Calculated properties

## PrK2SbS4 in #13, (201) surface plane
r²SCAN+rVV10 results
surface energy σ: 0.47 J/m^2

## NaCuO2 in C2/m, temperature: 300
Boltzmann equation in the hybrid HSE06 results
average κL at 300 K (HSE06, BTE): 16.95 W m⁻¹ K⁻¹
min. principal κL (300 K, BTE, HSE06): 3.78 W m⁻¹ K⁻¹
ratio of maximum to minimum directional lattice thermal conductivity at 300 K from the Boltzmann transport equation with HSE06: 10.27
average phonon linewidth as a percentage of frequency at 300 K from a BTE calculation at the HSE06 level: 2.16 %
relative coherence contribution to the lattice thermal conductivity at 300 K (BTE, HSE06): 1.60 %

## PrKS2 in #166
r²SCAN+rVV10 results
atomic volume: 27.9 Å³ per atom
measured: volume = 27.77 Å³/atom (302 K, diffraction)

## HfCu2Se3 in #12, temperature: 300
r2SCAN results
lattice thermal conductivity κL in the c direction at 300 K from the phonon BTE with the r2SCAN functional: 0.89 W m⁻¹ K⁻¹

## AlAuPr in #62
r2SCAN results
line resistivity at 8 nm linewidth and 300 K (square cross-section, r2SCAN): 85.2 uOhm cm

## Cd2AsBr in I-42d
HSE06+D3 results
computed energy band gap: 1.40 eV

## AgPt2HfLi2 in #123, (103) surface plane
PBEsol results
surface energy σ: 1.28 J/m^2

## Fe23O25 in #2
r²SCAN+U results
formation energy from the elements: -1.46 eV per atom

## ClF8P in #15
r²SCAN+rVV10 results
modulus of elasticity in shear: 7 GPa
Young's modulus (Y): 17 GPa

## Hf4NH5 in #160
r2SCAN results
density ρ: 12.24 g cm⁻³
energy relative to competing phases: 9 meV per atom
cohesive energy (E_coh): 5.00 eV per atom
density of states at the Fermi energy: 0.24 per eV per atom

## Ba6Hf5TiO18 in Cmmm
r2SCAN results
modulus of elasticity in shear: 110 GPa
Young's modulus (Y): 272 GPa

## Ba2Zn5O7 in Cmc21
r2SCAN results
remark: without LO-TO splitting
highest-frequency Γ mode without LO–TO splitting: 660 1/cm